First-principles data

Crystal	Space group	Case	Theory	Remark	top zone-centre optical mode [cm-1]	experimental value
In3AlAs2Sb2	P3m1, trigonal	at 6 GPa	r²SCAN	without LO-TO splitting	369	-
NaGaAs	C2/m, monoclinic	-	HSE12	without LO-TO splitting	270	-
Cu2CaSiSe4	I-42m	-	LC-ωPBE	without LO-TO splitting	460	-
Ba2YZrO6	C2/m	+2.4% biaxial strain in the (001) plane	MACE-MPA-0 (machine-learned potential)	without LO-TO splitting	647	-
Na2ZnSiS2Se2	Fmm2, orthorhombic	+2.4% biaxial strain in the (010) plane, other dimensions held	GGA-PBEsol	without LO-TO splitting	466	-
Ca2LaNbO6	R3, rhombohedral	at 8 GPa	r²SCAN	without LO-TO splitting	755	-
HfWS2Te2	P3m1, trigonal	-	rVV10	without LO-TO splitting	346	-
Ti3Ru	Immm, orthorhombic	-	HSE	without LO-TO splitting	288	-
Hf2ZrInC	P4/mmm	on the lattice of Hf2TiInC	PET-OMat-S (machine-learned potential)	without LO-TO splitting	773	-
TiTa2W3	P4/mmm	-	GGA-PBEsol	without LO-TO splitting	276	-
kotulskite (palladium monotelluride)	P63/mmc, hexagonal	+1% biaxial strain in the (0001) plane, other dimensions held	HSE	without LO-TO splitting	178	-
NbMo3	Immm, orthorhombic	-	LDA	without LO-TO splitting	275	-
WTiSiGe3	C2, monoclinic	-	PET-OMAD-S (machine-learned potential)	without LO-TO splitting	348	-
ScPdAs	F-43m	-	GGA-PBEsol	without LO-TO splitting	234	-
WCu5	C2/m, monoclinic	-	r²SCAN	without LO-TO splitting	259	-
MgCdZn2Te4	Amm2, orthorhombic	-	r²SCAN	without LO-TO splitting	263	-
SnTe2	R-3m	on the lattice of TiTe2	HSE06+D3(BJ)	without LO-TO splitting	157	-
chalcopyrite zinc silicon diphosphide	I-42d, tetragonal	at 10 GPa	r²SCAN	without LO-TO splitting	547	ZnSiP2 (I-42d) at ambient pressure: highest zone-centre phonon = 494 cm⁻¹ (optical phonon spectroscopy)
Hf3RuCN3	Pm-3m, cubic	on the lattice of Hf3ZrCN3	GGA-PBEsol	without LO-TO splitting	578	-
Ba2SH2	P-3m1, trigonal	-	GGA-PBEsol	without LO-TO splitting	741	-
CoAg3C6N6	P-31m	-	r²SCAN	without LO-TO splitting	2266	highest zone-centre phonon = 2205 cm⁻¹ (80 K, Raman spectroscopy)
HfSnO4	I-4m2, tetragonal	-0.8% biaxial strain in the (110) plane	GGA-PBEsol	without LO-TO splitting	713	-
BaAgIn2Ge	Imm2	-	PET-OMat-S (machine-learned potential)	without LO-TO splitting	158	-
SrCaAg2Au2Si4	C222, orthorhombic	-	MACE-MPA-0 (machine-learned potential)	without LO-TO splitting	398	-
Hf2InN	P63/mmc, hexagonal	-	GGA-PBEsol	without LO-TO splitting	542	-
dititanium nitride	R-3m, rhombohedral	on the lattice of Mo2N	PET-OMat-S (machine-learned potential)	without LO-TO splitting	633	-
wurtzite beryllium telluride	-	+0.75% biaxial strain in the (11-20) plane	r²SCAN	without LO-TO splitting	493	BeTe (F-43m): highest zone-centre phonon = 461 cm⁻¹ (film, Raman scattering)
V2AlC MAX phase	P63/mmc	+3% uniaxial strain along [1-100]	GGA-PBEsol	without LO-TO splitting	724	-
α-ZnP2	P43212	-2.25% uniaxial strain along [001], other dimensions held	r²SCAN	without LO-TO splitting	491	-
AuLiCuPSe4	I-4, tetragonal	+0.5% uniaxial strain along [001]	GGA-PBEsol	without LO-TO splitting	378	-
MnFeB2	Imm2	-	HSE	doubtful: a missing or small moment may come from starting with too little spin, or none; without LO-TO splitting	877	-
Nb3Pd2	I4/mmm, tetragonal	-3% biaxial strain in the (001) plane	PET-OMat-S (machine-learned potential)	without LO-TO splitting	220	-